Calculated properties

Formula	Symmetry	Case	Method	Result	lab value
Pt2YCa	Amm2	-	hybrid DFT (HSE06)	density of states within about 0.2 eV of the Fermi energy 0.371 states/eV per atom; mean magnitude of the group velocity on the Fermi surface 5.849 10⁵ m/s	-
Rh3ZrY2	P-3m1	-	BLYP	density of states within about 0.2 eV of the Fermi energy 0.644 states/eV per atom	-
HfPt2	Cmcm	on the lattice of TaPt2	DFT-PBEsol	density of states within about 0.2 eV of the Fermi energy 0.638 states/eV per atom; direction-averaged Drude plasma frequency 4.694 eV; product of resistivity and electron mean free path, averaged over directions 10.73 10⁻¹⁶ Ω m²	-
Co2GaGe	Fm-3m	+4.5% biaxial strain in the (001) plane, other dimensions held	TM	density of states within about 0.2 eV of the Fermi energy 0.389 states/eV per atom; mean magnitude of the group velocity on the Fermi surface 5.129 10⁵ m/s; spin polarisation in the vicinity of the Fermi level 20.03 %; max. atomic spin moment ms 0.763 μB; energy difference ΔE with respect to the unstrained lattice 59.44 meV/atom; average of the two in-plane principal stresses (tension taken as positive) 16.04 GPa	-
VW	Fd-3m	-	DFT (r2SCAN)	density of states within about 0.2 eV of the Fermi energy 0.917 states/eV per atom; mean magnitude of the group velocity on the Fermi surface 5.025 10⁵ m/s	-
Sr2Ag3In	Cm	at 2 GPa	DFT (r2SCAN)	density of states within about 0.2 eV of the Fermi energy 0.560 states/eV per atom	-
PtLuGe3	I4mm	fixed LaPtGe3 cell	MS2	density of states within about 0.2 eV of the Fermi energy 0.304 states/eV per atom	-
ZrTi2PtO	I4/mcm	-	DFT-PBEsol	density of states within about 0.2 eV of the Fermi energy 0.788 states/eV per atom; Hill-averaged shear modulus GH 66.07 GPa; Young's modulus E in the Hill approximation 178.3 GPa; elastic stiffness coefficient c11 300.1 GPa; elastic stiffness coefficient c12 165.3 GPa; elastic stiffness coefficient c13 137.5 GPa	-
NiPdZrGe	F-43m	-	DFT (r2SCAN)	density of states within about 0.2 eV of the Fermi energy 0.460 states/eV per atom; mean magnitude of the group velocity on the Fermi surface 4.295 10⁵ m/s	-
Ga2Ni2ScLa	P-3m1	-	SCAN	density of states within about 0.2 eV of the Fermi energy 0.860 states/eV per atom	-
WTaGeSi3	P4mm	biaxial ε∥ = +0.8%, (100) plane	r2SCAN-L	density of states within about 0.2 eV of the Fermi energy 0.232 states/eV per atom	-
In3Au4Sn	Im-3m	on the lattice of Mg3Au4Sn	DFT (LDA)	density of states within about 0.2 eV of the Fermi energy 0.381 states/eV per atom	-
GeSi8C	R3m	ε_biax = +1.5% in the (10-10) plane, all other strains zero	TM	density of states within about 0.2 eV of the Fermi energy 0.065 states/eV per atom	-
Ru3NbSi2	P4/mmm	-	rev-vdW-DF2	density of states within about 0.2 eV of the Fermi energy 0.548 states/eV per atom	-
Mg2SrSi2	I4/mmm	-	WC	density of states within about 0.2 eV of the Fermi energy 0.328 states/eV per atom	-
SnTaSSe3	P3m1	-	BEEF-vdW	density of states within about 0.2 eV of the Fermi energy 0.422 states/eV per atom	-
AlCr6Ge	Pm-3	fixed Mo6AlGe cell	r2SCAN+rVV10	density of states within about 0.2 eV of the Fermi energy 0.808 states/eV per atom	-
GaIr2Mg	Fm-3m	-	DFT (r2SCAN)	density of states within about 0.2 eV of the Fermi energy 0.239 states/eV per atom; mean magnitude of the group velocity on the Fermi surface 10.46 10⁵ m/s	-
AgW2Ta2	I4/mmm	fixed Ta2W2Ru cell	vdW-DF2	density of states within about 0.2 eV of the Fermi energy 0.890 states/eV per atom	-
Heusler SnRu2Hf	Fm-3m	-	LDA (VWN)	density of states within about 0.2 eV of the Fermi energy 0.123 states/eV per atom	-
Co3Si	Pm-3m	ε_biax = +1.5% in the (111) plane, all other strains zero	hybrid DFT (HSE06)	density of states within about 0.2 eV of the Fermi energy 0.276 states/eV per atom; spin polarisation in the vicinity of the Fermi level -4.59 %; max. atomic spin moment ms 1.777 μB; energy difference ΔE with respect to the unstrained lattice 6.818 meV/atom; average of the two in-plane principal stresses (tension taken as positive) 5.996 GPa	-
MnOsAl	P4/nmm	-	N12-SX	density of states within about 0.2 eV of the Fermi energy 0.389 states/eV per atom	-
Mo3HfC2N2	P-3m1	-	DFT (r2SCAN)	density of states within about 0.2 eV of the Fermi energy 0.248 states/eV per atom	-
L10 CoPt	P4/mmm	+1% uniaxial strain along [001]	revTPSS	density of states within about 0.2 eV of the Fermi energy 0.909 states/eV per atom; mean magnitude of the group velocity on the Fermi surface 4.328 10⁵ m/s; spin polarisation in the vicinity of the Fermi level -58.28 %; max. atomic spin moment ms 1.922 μB; energy difference ΔE with respect to the unstrained lattice 0.926 meV/atom; uniaxial tensile stress (negative in compression) 2.326 GPa	CoPt (P4/mmm): ordered moment 1.7 μB (for Co, on a powder)
Mg2CuIn	Cmmm	-	DFT (r2SCAN)	density of states within about 0.2 eV of the Fermi energy 0.272 states/eV per atom; mean magnitude of the group velocity on the Fermi surface 10.54 10⁵ m/s; direction-averaged Drude plasma frequency 7.898 eV; product of resistivity and electron mean free path, averaged over directions 9.641 10⁻¹⁶ Ω m²	-
RuSn2	I4/mcm	+2% biaxial strain in the (110) plane	r2SCAN+SOC	density of states within about 0.2 eV of the Fermi energy 0.604 states/eV per atom; energy difference ΔE with respect to the unstrained lattice 11.05 meV/atom; average of the two in-plane principal stresses (tension taken as positive) 4.262 GPa	-
Au3Sr2Si	R-3m	-	r2SCAN-L	density of states within about 0.2 eV of the Fermi energy 0.381 states/eV per atom	-
Ga4PN2Sb	P-4m2	-	DFT (LDA)	density of states within about 0.2 eV of the Fermi energy 0.248 states/eV per atom	-
Cu2ZnAsS4	I-42m	-	DFT (r2SCAN)	density of states within about 0.2 eV of the Fermi energy 0.376 states/eV per atom	-
Ni3Sb	Pm-3m	-	WC	density of states within about 0.2 eV of the Fermi energy 0.901 states/eV per atom; mean magnitude of the group velocity on the Fermi surface 2.718 10⁵ m/s	-
W2IrNi	Pmm2	-	hybrid DFT (HSE06)	density of states within about 0.2 eV of the Fermi energy 0.466 states/eV per atom; mean magnitude of the group velocity on the Fermi surface 5.674 10⁵ m/s	-
Sc3Sb2Se	Immm	-	hybrid DFT (HSE06)	density of states within about 0.2 eV of the Fermi energy 0.288 states/eV per atom; Hill-averaged shear modulus GH 46.99 GPa; Young's modulus E in the Hill approximation 117.0 GPa; Poisson's ratio from the Hill-averaged bulk and shear moduli 0.245; isotropic aggregate VP 5.084 km s⁻¹; aggregate shear-wave velocity VS 2.956 km s⁻¹	-